Computed values

1. LuY$_{4}$LaO$_{9}$ in Cm: r²SCAN theoretical minimum vertical band gap 4.453 eV
2. C$_{10}$H$_{34}$N$_{4}$Na$_{2}$O$_{22}$P$_{4}$ in P$\bar{1}$: r²SCAN+D3(BJ) (remark: doubtful) lattice parameter a 6.548 Å [measured: a = 6.666, b = 6.676, c = 15.571 Å (193 K, X-ray diffraction, on the paper's own axes)]